With HSE06 + SOC, we obtain for NaZnP [P4/nmm, #129] an intrinsic Scc(900 K) of -365 uV/K. Calculations on a PbF4(001) (I4/mmm)/BaBr2(100) (Pnma) junction with r²SCAN+rVV10 yield an interface dipole of 1.33 eV. With r²SCAN with HSE06 band edges, we obtain for the point defect Pr_K in KBOF2 [P2_1/c, #14] (4e site at (0.35, 0.72, 0.85), most favorable growth conditions for the defect) (remark: further charges may be stable) a defect formation energy ΔHD,q (q = +1, EF = EV) of -0.98 eV. With r2SCAN meta-GGA, we obtain for Cu2Se3 [Fdd2, #43] a lowest-energy plasmon of 18.37 eV and a spectral extent of optical hyperbolicity of 0.00 eV. Calculations on CaY3Ti4O12 [P1, #1] with r²SCAN+U yield an effective density of states at the valence band edge at 300 K of 3.6e+20 per cm³. Calculations on LaCuZnP2 [P3m1, #156] with GW (G0W0 from HSE06) yield a computed electronic band gap of 0.59 eV. With r²SCAN+rVV10, we obtain for the Mössbauer hyperfine parameters of 197Au in BaLaAuS3 [Pnma, #62] a Mössbauer quadrupole splitting of gold of -1.44 mm/s, an electric field gradient (EFG) Vzz at gold nuclei of -12.6 ×10²¹ V/m² and an EFG asymmetry (Au) of 0.72. With r²SCAN+rVV10 with HSE06 band edges, we obtain for Al(111)/AlPO4(10−12) a Schottky barrier height for electrons of 2.53 eV. Calculations on the Mössbauer hyperfine parameters of 193Ir in Ti2IrPdCu2Ga2 [P-4m2, #115] with r2SCAN meta-GGA yield a Mössbauer quadrupole splitting of iridium of 0.17 mm/s, an electric field gradient (EFG) Vzz at iridium nuclei of 1.10 ×10²¹ V/m² and an EFG asymmetry (Ir) of 0.00. With r²SCAN+rVV10 with HSE06 band edges, we obtain for the TlI(111) (Cmcm)/Sr4As2O(001) (I4/mmm) interface (remark: this method missed its lab check) a ΔEc (TlI relative to Sr4As2O) of -0.79 eV. Calculations on Zr3Pt4Si4 [Immm, #71] with r2SCAN meta-GGA yield an electric field gradient (EFG) Vzz at platinum nuclei of -9.53 ×10²¹ V/m² and an EFG asymmetry (Pt) of 0.17. With HSE06 + SOC, we obtain for alpha-TiNI [Pmmn] a 300 K thermoelectric power (TEP) without doping of 24 uV/K and a 600 K thermoelectric power (TEP) without doping of 11 uV/K. Calculations on NiPt5 [C2/m] with r²SCAN + SOC yield a local orbital moment on Ni with [0.79 0 1] as the spin quantisation axis of 0.009 μ_B and an orbital moment μL of Ni for b-axis magnetisation of 0.011 μ_B. Calculations on Na3NiF6 [P2_1/c, #14] with r²SCAN+U yield an electric field gradient (EFG) Vzz at nickel nuclei of -15.1 ×10²¹ V/m², an EFG asymmetry (Ni) of 0.05, a magnitude of e²qQ/h at the Ni site of 59.2 MHz and a position of the highest-frequency peak in the nickel NQR spectrum of 29.6 MHz. Calculations on Pnma MoGe2(101) on I-43d Bi4Ge3O12(100) with r²SCAN+rVV10 with HSE06 band edges (remark: this method failed a lab check: a barrier's change between two metals on one substrate) yield a Schottky barrier height for electrons of 1.61 eV. Calculations on electrons as charge carriers in sulvanite-type Cu3VTe4 with HSE06 + SOC yield a Seebeck coefficient (1e+18 cm⁻³ doping, 600 K) of -723 uV/K, a Seebeck coefficient (1e+19 cm⁻³ doping, 600 K) of -525 uV/K, a Seebeck coefficient (1e+20 cm⁻³ doping, 600 K) of -330 uV/K and a Seebeck coefficient (1e+21 cm⁻³ doping, 600 K) of -157 uV/K. Calculations on the 189Os Mössbauer spectrum of CsOsOBr4 [C2/m] with r²SCAN+rVV10 yield a quadrupole coupling eQV_zz at the Os site of -26.82 mm/s, an electric field gradient (EFG) Vzz at osmium nuclei of -37.7 ×10²¹ V/m² and an EFG asymmetry (Os) of 0.31. With r2SCAN meta-GGA, we obtain for a random alloy of Ga0.25Fe0.75N [F-43m] a heat of mixing of 45.4 meV per atom, a mixing enthalpy interaction parameter of 0.485 eV per shared site, a total spin moment per atom of 0.00 μB/atom and a relative volume of mixing ΔV_mix/V_Vegard of 1.1 %. Calculations on vanadium replacing Mg in Mg2PN3 [Cmc2_1, #36] with r²SCAN with HSE06 band edges yield a ZPL for capture of a valence-band hole (initial charge state 0) of 2.57 eV, a lattice relaxation energy for hole capture by the 0 charge state of 0.88 eV, a mean phonon energy ħω for hole capture at q = 0 of 75 meV, a lower limit of the Huang-Rhys parameter for hole capture at q = 0 of 11.7, a ΔEb (classical, nonradiative hole capture, q = 0) of 0.81 eV and an emission maximum assuming radiative hole capture by a center of charge 0 of 1.69 eV. With r²SCAN+rVV10, we obtain for the Mössbauer hyperfine parameters of 197Au in BaAuBi [P6_3/mmc, #194] a Mössbauer quadrupole splitting of gold of 3.50 mm/s, an electric field gradient (EFG) Vzz at gold nuclei of 33.0 ×10²¹ V/m² and an EFG asymmetry (Au) of 0.00. Calculations on the CuAl(001) (C2/m)/PtAs2(100) (Pa-3) interface with r²SCAN+rVV10 with HSE06 band edges (remark: this method failed a lab check: a barrier's change between two metals on one substrate) yield a Schottky barrier height for holes of 0.40 eV. Calculations on I41md NbAs(001) on I4/mcm Ni2B(110) with r²SCAN+rVV10 (remark: the work of separation and contact potential missed their lab checks) yield a separation work of 3.02 J/m^2 and a Φ(NbAs) − Φ(Ni2B) of -0.26 eV. With r²SCAN+rVV10 with HSE06 band edges, we obtain for the NiGe(101) (Pnma)/Bi2Sn2O7(110) (Fd-3m) interface (remark: this method failed a lab check: a barrier's change between two metals on one substrate) a Schottky barrier height for electrons of 1.12 eV. Calculations on Cu3NbSe3S [R3m, #160] with r2SCAN meta-GGA yield an effective mass of the hole polaron of 0.84 m_0. Calculations on Sc3NiZn [Cmcm, #63] with r2SCAN meta-GGA yield a number of electrons per f.u. not assigned to any atom of 0.19. Calculations on the Mössbauer hyperfine parameters of 121Sb in Y10NiSb5 [Pmc2_1, #26] with r²SCAN+rVV10 yield an average isomer shift relative to InSb of 1.77 mm/s. With HSE06 hybrid DFT, we obtain for zircon-type NdCrO4 (remark: 4f moments left out) a max abs(m) in Cr atomic spheres of 0.76 μ_B. In experiments on it, the ordered moment is 0.66 μB (for Cr, 2 K, powder neutron diffraction). With r²SCAN+rVV10 and r²SCAN, we obtain for LaAuTe2 [Pbcm, #57] an effective mass of the hole polaron of 0.49 m_0. Calculations on the Mössbauer hyperfine parameters of 197Au in CaAuScTe3 [Cmcm, #63] with r²SCAN+rVV10 yield a Mössbauer quadrupole splitting of gold of 0.93 mm/s, an electric field gradient (EFG) Vzz at gold nuclei of 8.48 ×10²¹ V/m² and an EFG asymmetry (Au) of 0.47. Calculations on a BaF2(111) (Fm-3m)/WSe2 monolayer junction with r²SCAN+rVV10 (remark: an idealized interface; this method failed its lab check) yield a static (relaxed-ion) inverse interfacial capacitance of 6.3 m²/F and a relaxed-ion EOT penalty of 2.2 Å. Calculations on Li5VO4 [P-1, #2] with r²SCAN + SOC yield a m_orb(V) for M ∥ [0 3 −4] of -0.038 μ_B and a local orbital moment on V with [1 −0.55 −0.38] as the spin quantisation axis of -0.033 μ_B. Calculations on the point defect S_N in Ca4SiN4 [P2_1/c, #14] (4e site at (0.4, 0.53, 0.6), most favorable growth conditions for the defect) with r²SCAN with HSE06 band edges (remark: further charges may be stable) yield a defect formation enthalpy with the Fermi energy at midgap of 1.03 eV.